{"compound": "triclinic tetrasodium orthosilicate", "space_group": "No. 1", "lab value": "Na4SiO4 (P-1): volume = 12.71 Å³/atom (diffraction), formation enthalpy = -503.5 kcal/mol (298 K)", "method": "a learned potential, on a structure that the potential relaxed and DFT didn't", "volume after relaxation with a machine-learning interatomic potential instead of DFT [A^3/atom]": 14.07, "MLIP formation energy (MLIP-relaxed structure, no DFT relaxation) [eV/atom]": -2.289, "machine-learned force field energy above the hull of competing phases (MLFF-optimised geometry, not optimised by DFT) [meV per atom]": 90}
{"compound": "orthorhombic Al2SiTm5", "space_group": "No. 69", "method": "a learned potential, on a structure that the potential relaxed and DFT didn't", "volume after relaxation with a machine-learning interatomic potential instead of DFT [A^3/atom]": 23.69, "MLIP formation energy (MLIP-relaxed structure, no DFT relaxation) [eV/atom]": -0.427, "machine-learned force field energy above the hull of competing phases (MLFF-optimised geometry, not optimised by DFT) [meV per atom]": 42}
{"compound": "monoclinic MoO7RbSb2", "space_group": "No. 8", "method": "a learned potential, on a structure that the potential relaxed and DFT didn't", "volume after relaxation with a machine-learning interatomic potential instead of DFT [A^3/atom]": 14.94, "MLIP formation energy (MLIP-relaxed structure, no DFT relaxation) [eV/atom]": -1.709, "machine-learned force field energy above the hull of competing phases (MLFF-optimised geometry, not optimised by DFT) [meV per atom]": 153}
{"compound": "Na2TiTe3O12", "space_group": "P-1", "method": "a learned potential, on a structure that the potential relaxed and DFT didn't", "volume after relaxation with a machine-learning interatomic potential instead of DFT [A^3/atom]": 11.32, "MLIP formation energy (MLIP-relaxed structure, no DFT relaxation) [eV/atom]": -1.579, "machine-learned force field energy above the hull of competing phases (MLFF-optimised geometry, not optimised by DFT) [meV per atom]": 69}
{"compound": "rhombohedral BLi6N3", "space_group": "No. 148", "method": "a learned potential, on a structure that the potential relaxed and DFT didn't", "volume after relaxation with a machine-learning interatomic potential instead of DFT [A^3/atom]": 8.81, "MLIP formation energy (MLIP-relaxed structure, no DFT relaxation) [eV/atom]": -0.640, "machine-learned force field energy above the hull of competing phases (MLFF-optimised geometry, not optimised by DFT) [meV per atom]": 98}
{"compound": "La5Tl3", "space_group": "Cmmm", "method": "a learned potential, on a structure that the potential relaxed and DFT didn't", "volume after relaxation with a machine-learning interatomic potential instead of DFT [A^3/atom]": 31.24, "MLIP formation energy (MLIP-relaxed structure, no DFT relaxation) [eV/atom]": -0.384, "machine-learned force field energy above the hull of competing phases (MLFF-optimised geometry, not optimised by DFT) [meV per atom]": 81}
{"compound": "tetragonal CuGa2Li", "space_group": "No. 123", "method": "a learned potential, on a structure that the potential relaxed and DFT didn't", "volume after relaxation with a machine-learning interatomic potential instead of DFT [A^3/atom]": 14.61, "MLIP formation energy (MLIP-relaxed structure, no DFT relaxation) [eV/atom]": -0.193, "machine-learned force field energy above the hull of competing phases (MLFF-optimised geometry, not optimised by DFT) [meV per atom]": 66}
{"compound": "monoclinic Ag2F7K", "space_group": "No. 5", "method": "a learned potential, on a structure that the potential relaxed and DFT didn't", "volume after relaxation with a machine-learning interatomic potential instead of DFT [A^3/atom]": 15.45, "MLIP formation energy (MLIP-relaxed structure, no DFT relaxation) [eV/atom]": -1.375, "machine-learned force field energy above the hull of competing phases (MLFF-optimised geometry, not optimised by DFT) [meV per atom]": 38}
{"compound": "rhombohedral Ga2Ge3O12Sb2", "space_group": "No. 148", "method": "a learned potential, on a structure that the potential relaxed and DFT didn't", "volume after relaxation with a machine-learning interatomic potential instead of DFT [A^3/atom]": 11.83, "MLIP formation energy (MLIP-relaxed structure, no DFT relaxation) [eV/atom]": -1.861, "machine-learned force field energy above the hull of competing phases (MLFF-optimised geometry, not optimised by DFT) [meV per atom]": 79}
{"compound": "NaYSiSe4", "space_group": "P21", "method": "a learned potential, on a structure that the potential relaxed and DFT didn't", "volume after relaxation with a machine-learning interatomic potential instead of DFT [A^3/atom]": 25.96, "MLIP formation energy (MLIP-relaxed structure, no DFT relaxation) [eV/atom]": -1.347, "machine-learned force field energy above the hull of competing phases (MLFF-optimised geometry, not optimised by DFT) [meV per atom]": 20}
{"compound": "trigonal BiLi11O8", "space_group": "No. 164", "method": "a learned potential, on a structure that the potential relaxed and DFT didn't", "volume after relaxation with a machine-learning interatomic potential instead of DFT [A^3/atom]": 8.78, "MLIP formation energy (MLIP-relaxed structure, no DFT relaxation) [eV/atom]": -1.911, "machine-learned force field energy above the hull of competing phases (MLFF-optimised geometry, not optimised by DFT) [meV per atom]": 38}
{"compound": "triclinic FLi7NP", "space_group": "No. 1", "method": "a learned potential, on a structure that the potential relaxed and DFT didn't", "volume after relaxation with a machine-learning interatomic potential instead of DFT [A^3/atom]": 12.19, "MLIP formation energy (MLIP-relaxed structure, no DFT relaxation) [eV/atom]": -1.056, "machine-learned force field energy above the hull of competing phases (MLFF-optimised geometry, not optimised by DFT) [meV per atom]": 92}
{"compound": "monoclinic Co2Cs2O5", "space_group": "No. 4", "method": "a learned potential, on a structure that the potential relaxed and DFT didn't", "volume after relaxation with a machine-learning interatomic potential instead of DFT [A^3/atom]": 19.97, "MLIP formation energy (MLIP-relaxed structure, no DFT relaxation) [eV/atom]": -1.231, "machine-learned force field energy above the hull of competing phases (MLFF-optimised geometry, not optimised by DFT) [meV per atom]": 158}
{"compound": "monoclinic dilithium peroxide", "space_group": "No. 14", "lab value": "Li2O2 (P63/mmc): formation enthalpy = -151.2 kcal/mol (298 K); LiO (P63/mmc): volume = 8.47 Å³/atom (diffraction)", "method": "a learned potential, on a structure that the potential relaxed and DFT didn't", "volume after relaxation with a machine-learning interatomic potential instead of DFT [A^3/atom]": 8.65, "MLIP formation energy (MLIP-relaxed structure, no DFT relaxation) [eV/atom]": -1.612, "machine-learned force field energy above the hull of competing phases (MLFF-optimised geometry, not optimised by DFT) [meV per atom]": 32}
{"compound": "Li6SnSi", "space_group": "Cm", "method": "a learned potential, on a structure that the potential relaxed and DFT didn't", "volume after relaxation with a machine-learning interatomic potential instead of DFT [A^3/atom]": 16.04, "MLIP formation energy (MLIP-relaxed structure, no DFT relaxation) [eV/atom]": -0.303, "machine-learned force field energy above the hull of competing phases (MLFF-optimised geometry, not optimised by DFT) [meV per atom]": 53}
{"compound": "monoclinic B2Ca5Li2N6", "space_group": "No. 10", "method": "a learned potential, on a structure that the potential relaxed and DFT didn't", "volume after relaxation with a machine-learning interatomic potential instead of DFT [A^3/atom]": 13.58, "MLIP formation energy (MLIP-relaxed structure, no DFT relaxation) [eV/atom]": -1.009, "machine-learned force field energy above the hull of competing phases (MLFF-optimised geometry, not optimised by DFT) [meV per atom]": 73}